Simulation summary

Calculations on Cd-site Pt ($\mathrm{Pt_{Cd}}$) in CdCN$_2$ (space group R$\bar{3}$m) (1 in 16) with HSE yield a lattice constant a of 3.561 Å, a lattice constant c of 14.46 Å, a mean distance from the doped site to its 6 nearest neighbours of 2.301 Å and a change in volume per atom of -0.677 %. With r²SCAN, we obtain for Ti$_3$Nb$_{13}$ (space group Amm2) a lattice constant a of 6.591 Å, a lattice constant b of 9.304 Å and a lattice constant c of 9.313 Å. With HSE, we obtain for BiGaO$_3$ (space group Pmc2$_1$) a lattice constant a of 3.621 Å, a lattice constant b of 5.869 Å, a lattice constant c of 6.080 Å, a density of 8.395 g/cm³, a mean distance to the nearest neighbour of 1.945 Å and a shortest distance between two atoms of 1.844 Å. Calculations on Ge-site Ga ($\mathrm{Ga_{Ge}}$) in PdGeS$_3$ (space group C2/m) (1 in 6) with r²SCAN+rVV10 yield a lattice constant a of 14.02 Å, a lattice constant b of 3.478 Å, a lattice constant c of 8.942 Å, a mean distance from the doped site to its 4 nearest neighbours of 2.271 Å and a change in volume per atom of -1.212 %. Calculations on LaSe$_2$ (space group C2/m) with GGA-PBEsol yield a lattice constant a of 7.214 Å, a lattice constant b of 13.66 Å and a lattice constant c of 4.289 Å. With r²SCAN, we obtain for In$_3$AlN$_3$As (space group P3m1) a lattice constant a of 3.647 Å and a lattice constant c of 11.87 Å. With r²SCAN, we obtain for ScPd$_2$AgGa$_2$ (space group P$\bar{3}$m1) a lattice constant a of 4.398 Å, a lattice constant c of 5.859 Å, a density of 8.546 g/cm³, a mean distance to the nearest neighbour of 2.663 Å and a shortest distance between two atoms of 2.539 Å. With r²SCAN, we obtain for Y-site Hf ($\mathrm{Hf_{Y}}$) (15-fold site) in Y$_5$As$_3$ (space group P6$_3$/mcm) (1 in 20) a lattice constant a of 8.477 Å, a lattice constant c of 6.078 Å, a mean distance from the doped site to its 15 nearest neighbours of 3.401 Å and a change in volume per atom of -1.403 %. Calculations on Ti-site Cr ($\mathrm{Cr_{Ti}}$) in half-Heusler TiPtGe (25% Cr) with r²SCAN yield a lattice constant a of 5.945 Å, a mean distance from the doped site to its 4 nearest neighbours of 2.582 Å and a change in volume per atom of -0.262 %. Calculations on AgCdAlTe$_3$ (space group Cm) with HSE yield a lattice constant a of 14.93 Å, a lattice constant b of 4.455 Å, a lattice constant c of 6.479 Å, a density of 5.389 g/cm³, a mean distance to the nearest neighbour of 2.676 Å and a β of the conventional cell of 115.7 °. Calculations on RuIr (space group Cm) with r²SCAN yield a lattice constant a of 16.57 Å, a lattice constant b of 2.719 Å and a lattice constant c of 6.400 Å. Calculations on Re substituting for Mo in β-MoSi2 (space group P6222) (1 in 9) with r²SCAN yield a lattice constant a of 4.578 Å, a lattice constant c of 6.584 Å, a mean distance from the doped site to its 10 nearest neighbours of 2.614 Å and a change in volume per atom of -0.227 %. With r²SCAN, we obtain for Sr-site Na ($\mathrm{Na_{Sr}}$) in SrCuZn$_3$ (space group C2/c) (1 in 6) a lattice constant a of 6.239 Å, a lattice constant b of 10.01 Å, a lattice constant c of 6.132 Å, a mean distance from the doped site to its 17 nearest neighbours of 3.312 Å and a change in volume per atom of -1.333 %. With r²SCAN, we obtain for Pd$_5$AuAg$_2$ (space group Pbam) a lattice constant a of 5.618 Å, a lattice constant b of 11.24 Å and a lattice constant c of 3.993 Å. With r²SCAN, we obtain for Pb substituting for Si in C54 TiSi2 (space group Fddd) (1 in 24) a lattice constant a of 4.827 Å, a lattice constant b of 8.312 Å, a lattice constant c of 8.591 Å, a mean distance from the doped site to its 10 nearest neighbours of 2.795 Å and a change in volume per atom of 2.923 %. Calculations on Y$_2$GeO$_5$ (space group C2/c) with r²SCAN yield a lattice constant a of 14.88 Å, a lattice constant b of 6.838 Å, a lattice constant c of 10.47 Å and a β of the conventional cell of 121.9 °. Experiment gives it b = 6.829 Å (300 K, powder XRD, on the paper's own axes). With r²SCAN, we obtain for BeY$_3$CrS$_7$ (space group P6$_3$) (remark: not the ground state) a lattice constant a of 9.579 Å and a lattice constant c of 6.048 Å. Calculations on Sn substituting for Cr (site 1 of 2) in Cr3C2 (space group Cmcm) (1 in 18) with r²SCAN yield a lattice constant a of 2.796 Å, a lattice constant b of 9.212 Å, a lattice constant c of 7.088 Å, a mean distance from the doped site to its 4 nearest neighbours of 2.229 Å and a change in volume per atom of 3.535 %. With r²SCAN, we obtain for Mg substituting for Si (next to 6 Si) in GeSi7 (space group R-3m) (1 in 28) a lattice constant a of 4.903 Å, a lattice constant c of 25.36 Å, a mean distance from the doped site to its 6 nearest neighbours of 2.690 Å and a change in volume per atom of 2.060 %. With HSE, we obtain for B-site Ge ($\mathrm{Ge_{B}}$) (next to 1 F and 3 O) in BiB$_2$O$_4$F (space group P3$_2$) (1 in 6) a lattice constant a of 6.963 Å, a lattice constant c of 6.517 Å, a mean distance from the doped site to its 4 nearest neighbours of 1.841 Å and a change in volume per atom of 8.048 %. Calculations on P-site Bi ($\mathrm{Bi_{P}}$) in ZnSiPAs (space group I2$_1$2$_1$2$_1$) (1 in 8) with r²SCAN yield a lattice constant a of 5.538 Å, a lattice constant b of 5.561 Å, a lattice constant c of 10.79 Å, a mean distance from the doped site to its 4 nearest neighbours of 2.602 Å and a change in volume per atom of 3.053 %. With r²SCAN, we obtain for Te substituting for Ag in chalcopyrite AgGaSe2 (space group I-42d) (1 in 8) a lattice constant a of 6.095 Å, a lattice constant c of 10.82 Å, a mean distance from the doped site to its 4 nearest neighbours of 2.898 Å and a change in volume per atom of 0.964 %. Calculations on Si substituting for P in AgIn3P2Se2 (space group P-4m2) (1 in 8) with r²SCAN yield a lattice constant a of 4.194 Å, a lattice constant c of 12.27 Å, a mean distance from the doped site to its 4 nearest neighbours of 2.555 Å and a change in volume per atom of 0.282 %. Calculations on Al-site Ga ($\mathrm{Ga_{Al}}$) in Sc$_4$AlN$_3$ (space group P6$_3$/mmc) (25% Ga) with r²SCAN yield a lattice constant a of 3.196 Å, a lattice constant c of 24.77 Å, a mean distance from the doped site to its 12 nearest neighbours of 3.074 Å and a change in volume per atom of -0.370 %.